Calculated properties

WSiC2 (space group P3m1, #156) | DFT (PBEsol) | density of states within about 0.4 eV of the Fermi level 0.412 states/eV per atom
MoSSe, sheet | r2SCAN meta-GGA | theoretical smallest direct gap 1.627 eV
ordered Zr0.5Ti0.5Ge (space group Amm2, #38), +1.5% uniaxial strain along [100] | AM05 | density of states within about 0.2 eV of the Fermi level 0.499 states/eV per atom
In2CuPS2 (space group I-4m2, #119), at 6 GPa | SCAN | theoretical smallest direct gap 0.440 eV
NiIr3Si4 (space group R3, #146) | MACE-MPA-0 (machine-learned potential) (remark: without LO-TO splitting) | top optical phonon 348 cm⁻¹
Ga5P2As3 (space group Imm2) | rSCAN | theoretical band gap 1.44 eV [measured: GaAs0.6P0.4 (alloy, F-43m): band gap 1.91 eV (300 K)]
VHfCN (space group P3m1, #156) | LAK (remark: doubtful) | density of states within about 0.2 eV of the Fermi level 0.149 states/eV per atom
TiSnPb2O6 (space group P4mm, #99) | revPBE | theoretical smallest direct gap 2.418 eV
Ca3GeS (space group Imma, #74) | r²SCAN+rVV10 | volume 28.1 Å³ per atom
scheelite NbYO4, at 5 GPa | r2SCAN meta-GGA | enthalpy relative to the P-4m2 structure -223.3 meV/atom
AgAu2Ga (space group F-43m) | DFT (PBEsol) | density of states within about 0.2 eV of the Fermi level 0.360 states/eV per atom | mean Fermi velocity 9.023 10⁵ m/s
As2O3 (space group P-3m1, #164) | revTPSS | mean electron mass 0.28 electron masses